Calculated properties

Within r2SCAN+rVV10, HgPt(CN)2 [No. 139] is found to have a volume of 16.0 Å³ per atom. LuCuGe [P63mc] was studied in PBE, where its volume equals 18.1 Å³ per atom. Within r2SCAN+U, CsBa2Cr2F9 [No. 5] is found to have a volume of 15.8 Å³ per atom. Within r2SCAN, LaSmAl [No. 62] is found to have a volume of 29.3 Å³ per atom. Within r2SCAN, ReIrSi3 [Pcca] (no spin) is found to have a volume of 14.4 Å³ per atom. NiZnGe [No. 64] was studied in r2SCAN, where its volume equals 14.4 Å³ per atom. Rb2NaGaBi2 [No. 72] was studied in PBE, where its volume equals 38.4 Å³ per atom. Within r2SCAN+rVV10, NaMn4AsSe3 [No. 99] is found to have a volume of 26.2 Å³ per atom. Sc3ZnB4 [P-6m2] was studied in r2SCAN, where its volume equals 12.5 Å³ per atom. Within r2SCAN, Ba2FeMoO6 [I4/mmm] is found to have a volume of 13.2 Å³ per atom. In experiments on Ba2FeMoO6 (Fm-3m), the volume is 13.13 Å³/atom (diffraction). Within HSE06, TlAlTe2 [No. 140] is found to have a volume of 31.8 Å³ per atom. BaFe4S5 [C2/m] was studied in r2SCAN, where its volume equals 23.4 Å³ per atom.